Simulation summary

1. Bi2MoO6 (I-42m): PET-OMat-S (machine-learned potential) volume 16.1 Å3/atom; vs expt.: Bi2MoO6 (Pca21): volume 13.62 Å³/atom (diffraction)
2. BaMgAl3 (F222): HSEsol volume 24.5 Å3/atom